## Li3AsSe3S in Cm
GGA-PBEsol results
directional harmonic mean hole mass ⟨1/m_h*⟩⁻¹: 0.969 m_0
G_Hill: 8.88 GPa
E_VRH: 24.14 GPa
Poisson's ratio (Voigt–Reuss–Hill average): 0.359
longitudinal sound speed in the polycrystalline material: 3.455 km s⁻¹

## CaFeC in P4/nmm
WC results
average DOS within approximately ±0.4 eV of the Fermi level: 0.696 states/eV per atom

## Ti2SSeTe2 in P3m1, -2.4% biaxial strain in the (0001) plane
rVV10 results
average DOS within approximately ±0.2 eV of the Fermi level: 0.506 states/eV per atom
total energy per atom referenced to zero strain: 10.25 meV/atom
average of the two in-plane principal stresses (tension taken as positive): -2.755 GPa

## rhombohedral KIO3
HSE results
remark: doubtful: two programs disagree under PBEsol
lattice parameter c: 8.084 Å

## SrZrO2S in P4mm
HSE results
calculated direct gap E_g,dir: 4.668 eV
directional harmonic mean hole mass ⟨1/m_h*⟩⁻¹: 1.065 m_0

## NbMoB2 in Pmc21
PET-OMat-S (machine-learned potential) results
G_Hill: 171.0 GPa
E_VRH: 423.4 GPa
Poisson's ratio (Voigt–Reuss–Hill average): 0.238
longitudinal sound speed in the polycrystalline material: 7.907 km s⁻¹
polycrystalline transverse sound velocity: 4.635 km s⁻¹
Debye temperature from elastic constants: 688.3 K

## ScAu4 in I4/m
HSE results
heat of formation: -0.58 eV atom⁻¹
measured: formation enthalpy = -286.5 kJ/mol (high-temperature direct synthesis calorimetry)

## SrMnRhAs2 in F222
GGA-PBEsol results
polycrystalline transverse sound velocity: 2.145 km s⁻¹
Debye temperature from elastic constants: 267.9 K